Computed values

Crystal; Symmetry; Case; Method; Result; measured
Ga2Ag2Te3S; C2, monoclinic; point defect V(S)^0, μ_S at the S-rich limit; r2SCAN+rVV10; formation enthalpy 2.37 eV; -
LaPd3Pt2; Cmmm; (131) surface; DFT-r2SCAN; E_vac − EF 4.42 eV; -
Sn8CuGe15O48; P1, triclinic; -; DFT-HSE06; theoretical band gap 1.86 eV; -
Ba3V2O8; R-3m; -; DD-r2SCANH with spin-orbit coupling; theoretical band gap 6.65 eV; band gap = 3.8 eV (powder, diffuse reflectance)